Pa₃PuO₈ (space group Pm3̄m) by r2SCAN+U => field gradient Vzz (O) -0.68 ×10²¹ V/m², field gradient's asymmetry (O) 0.15, quadrupole coupling size (O) 0.422 MHz, highest NQR line (O) 0.126 MHz
CaNbF₆ (space group P1̄) by HSE06 hybrid DFT => computed least direct gap 2.35 eV
GaAl₂ (space group Pnma) by r2SCAN meta-GGA => width of hyperbolic range 0.00 eV, mean interband ε2 from 800 to 2500 nm 68
WCo₇ (space group P6̄m2) by r2SCAN meta-GGA => resistivity times mean free path along worst axis 15.2 ×10⁻¹⁶ Ω m², spin polarisation of current 1 %
Gd₃Ni₆Al₂ (space group Im3̄m) by r2SCAN meta-GGA => electrons per atom (filled shells, Al 3p) 2.3, band centre from the Fermi level (filled shells, Al 3p) -3.15 eV
Sr₃TaAs₄ (space group Pnma) by r2SCAN+rVV10 => nearest neighbours (Ta–As) 2.40 Å, nearest neighbours (Sr–As) 3.04 Å
Na₄GaRh₃S₈ (space group R3̄m) by r2SCAN meta-GGA => electron density of states mass 1.1 m_e, effective density of conduction states at 300 K 3e+19 per cm³, distance to the next conduction band 0.09 eV, hole mass 1.6 m_e, hole density of states mass 3.8 m_e, effective density of valence states at 300 K 1.8e+20 per cm³
LaOs₂Si₂ (space group I4/mmm) by r2SCAN meta-GGA => field gradient Vzz (La) -20.2 ×10²¹ V/m², field gradient's asymmetry (La) 0.00, quadrupole coupling size (La) 101 MHz, highest NQR line (La) 21.6 MHz, field gradient Vzz (Si) 2.91 ×10²¹ V/m², field gradient's asymmetry (Si) 0.00
BaTiO3 (space group Amm2) by r2SCAN shifted to the HSE06 gap => refractive index at long wavelengths 2.21, electronic permittivity 4.88, refractive index at 589 nm 2.28, birefringence at long wavelengths 0.066, birefringence at 589 nm 0.080, Abbe number 22; vs measured: refractive index 2.395 (orthorhombic, at 589 nm, least principal value), size of the birefringence 0.115 (orthorhombic, single crystal, 273 K, n_a - n_b, orthorhombic axes, a polar); BaTiO3 (P4mm): electronic permittivity 5.4
gallium selenide (space group C2/m) by r2SCAN+rVV10 => mean electron effective mass 0.31 m_e; vs measured: GaSe (phase not stated): electron mass 0.5 m_e (in the basal plane, indirect-gap conduction band minimum)
LaInTeO₆ (space group P312) by r2SCAN meta-GGA => energy above hull 13 meV/atom, cohesive energy 5.00 eV/atom, density 6.11 g/cm³, formation energy with spin-orbit coupling -2.140 eV/atom
Y₂Ga₅ (space group C2/m) by r2SCAN meta-GGA => elastic constant (C11) 180 GPa, elastic constant (C12) 37.1 GPa, elastic constant (C13) 47.4 GPa, elastic constant (C22) 133 GPa, elastic constant (C23) 48.9 GPa, elastic constant (C33) 164 GPa
Rb₄CuHg₃F₁₂ (space group I4/mmm) by r2SCAN+U => electrons per atom (filled shells, F 2p) 5.7, band centre from the valence band top (filled shells, F 2p) -3.20 eV
YRuSb₂ (space group P4/nmm) by r2SCAN meta-GGA => nearest neighbours (Ru–Sb) 2.61 Å, nearest neighbours (Sb–Sb) 3.10 Å, nearest neighbours (Y–Ru) 3.21 Å
Ca₂Rh₄AuSb₃ (space group P4̄m2) by r2SCAN meta-GGA (remark: metallic, and in good metals electrons carry most of the heat) => bulk over shear modulus 4.41, longitudinal sound speed 4.16 km/s, transverse sound speed 1.74 km/s, mean sound speed 1.96 km/s, Debye temperature 213 K, minimum lattice thermal conductivity 0.56 W/(m K)
RbK3(TeO3)2 (space group P-3) by r2SCAN meta-GGA => formation energy -1.63 eV/atom
KNaMnO₂ (space group Cccm) by r2SCAN+U shifted to the HSE06 gap => refractive index at 589 nm (along a) 1.84, refractive index at 589 nm (along b) 1.82, refractive index at 589 nm (along c) 1.85
MnPd12Sn3 (space group P4/mmm) by r2SCAN meta-GGA => mean Bader charge (Mn) 0.97 e, mean Bader charge (Pd) -0.30 e, mean Bader charge (Sn) 0.88 e
Sc3HfBi4 (space group Cmmm) by r2SCAN+rVV10 => formation energy -0.67 eV/atom
Ba8P3NBr4 (space group R-3m) by HSE06 hybrid DFT => computed band gap 1.78 eV
SrInTaO₅ (space group C2/c) by r2SCAN meta-GGA => formation energy -2.76 eV/atom
Y₂Sc₂CSb₂ (space group I4/mmm) by r2SCAN meta-GGA => mean Bader basin volume (Y) 17.4 Å³, mean Bader basin volume (Sc) 11.2 Å³, mean Bader basin volume (C) 17.3 Å³, mean Bader basin volume (Sb) 41.8 Å³
MgSn (space group Pmmn) by r2SCAN meta-GGA => mean Bader charge (Mg) 1.49 e, mean Bader charge (Sn) -1.49 e
Cu14ZnGa (space group Amm2) by r2SCAN meta-GGA => volume 11.8 Å³/atom
Pd₁₂Sn₃Te (space group P4/mmm) by r2SCAN meta-GGA => colour CIELAB (L*) 85, colour CIELAB (a*) -1, colour CIELAB (b*) 2, colour CIELAB (C*) 2
Ag₂Au₇Ga₂ (space group Immm) by r2SCAN meta-GGA => elastic constant (C11) 125 GPa, elastic constant (C12) 117 GPa, elastic constant (C13) 112 GPa, elastic constant (C22) 179 GPa, elastic constant (C23) 101 GPa, elastic constant (C33) 152 GPa
AgPtF5 (space group C2/c) by r2SCAN meta-GGA => hole mass (at 8° from the normal to the bc plane) 2.5 m_e, hole mass (at 8° from c) 15 m_e, hole mass (along b) 27 m_e
Ca₄IrSb (space group C2/c) by r2SCAN meta-GGA => volume 30.0 Å³/atom
AmSeS (space group P21/c) by r2SCAN meta-GGA => computed band gap with spin-orbit coupling 0.00 eV
iron orthosilicate (space group R3̄) by r2SCAN+U shifted to the HSE06 gap => refractive index at long wavelengths 1.93, electronic permittivity 3.73, refractive index at 589 nm 1.98, Abbe number 25, onset of direct absorption at 1 per μm 3.22 eV, computed onset above band gap 0.11 eV; vs measured: Fe2SiO4 (Pnma): electronic permittivity 3.55 (along c, 295 K, oscillator fit to polarized infrared reflectance); Fe2SiO4 (fayalite, Pnma): refractive index 1.88 (at 589 nm, mean of principal indices)
KYZnTe3 (space group Cmcm) by r2SCAN+rVV10 => band centre from the valence band top (filled shells, Te 5s) -10.58 eV, electrons per atom (filled shells, Te 5p) 4.9, band centre from the valence band top (filled shells, Te 5p) -1.96 eV
Ca5MnPb3 (space group P63/mcm) by r2SCAN meta-GGA => states at Fermi level with spin-orbit coupling 0.29 per eV per atom